| compound | symmetry | system | method | result | expt. |
|---|---|---|---|---|---|
| cubic ordered In₀.₇₅Ga₀.₂₅P | P-43m, No. 215 | - | DFT (r2SCAN) | total magnetic moment per atom 0.00 μB per atom | - |
| wurtzite ZnS | P63mc | - | DFT (r2SCAN) | density 4.13 g cm⁻³; decomposition energy ΔEd (compound minus competing phases) -597 meV/atom; cohesive energy (E_coh) 3.19 eV atom⁻¹ | density 4.09 g/cm³ (wurtzite 2H, X-ray density); ZnS (phase not stated): cohesive energy 615.51 kJ/mol (atomisation enthalpy at 298 K) |
| beta-Ga2O3 | C2/m | - | r²SCAN, averaged at 300 K | mean hole effective mass mh* 3.52 m0 | - |
| cubic SrVO₃ | - | wavelength: 1064 | PBEsol bands without spin | band-structure plasma energy of the conduction electrons 4.21 eV; plasma edge position calculated from the electronic bands 1.68 eV; band-structure ε1 at 1064 nm -7.7; imaginary part of the dielectric function at 1064 nm from the band structure 1.3 | - |
| La2NiMnO6 | Fm-3m | - | r²SCAN, fitted with further neighbours | coupling between nearest neighbours by a fit to many orders (positive if antiferromagnetic) -20.1 meV | - |
| cubic AlN (aluminium nitride) | F-43m, No. 216 | start: r²SCAN | GW (G0W0 from r²SCAN) | computed VBM–CBM gap 5.36 eV | band gap 5.4 eV (zincblende, 0 K) |
| MgZn2O3 | Imm2 | - | DFT (r2SCAN) | volume 11.8 Å3/atom | - |
| cubic Pb₃Bi | Pm-3m, No. 221 | - | DFT (r2SCAN) | E_f 0.03 eV atom⁻¹ | - |
| white tin (elemental tin) | - | mu star: 0.09 | isotropic Eliashberg theory in PBEsol | superconducting critical temperature Tc from the isotropic Eliashberg equations 4.1 K; superconducting pairing gap 0.670 meV | superconducting temperature 3.72 K |
| orthorhombic LiGaSiO₄ | Imma, No. 74 | - | DFT (r2SCAN) | E_f -2.50 eV atom⁻¹ | - |
| tetragonal barium titanium oxide | P4mm, No. 99 | kelvin: 425 | dynamics in feram | TC (feram) 171 K | - |
| wurtzite ZnO | P63mc | N on O's site | HSE06's form, relaxed | position of the donor transition level below the conduction band edge EC, using a hybrid functional with structural relaxation 2.34 eV; acceptor transition level of the defect relative to the valence band maximum, from a relaxed hybrid-functional calculation 1.72 eV; energy separation between the deepest defect level and the closer band edge in the relaxed hybrid-DFT calculation 1.20 eV | - |
| orthorhombic In₂GaP₃ | Imm2, No. 44 | thickness: 1500, lifetime: 10 | a simulation of the tandem cell | top-cell fill factor 87 % | - |
| orthorhombic LiMnSiO₄ | P2₁2₁2₁, No. 19 | - | DFT (r2SCAN) | max. atomic moment 3.23 μ_B; saturation magnetisation μ_0M_s 0.00 T; magnetic energy difference ΔE = E_other − EFM (lowest-energy other order) -22 meV per magnetic atom | - |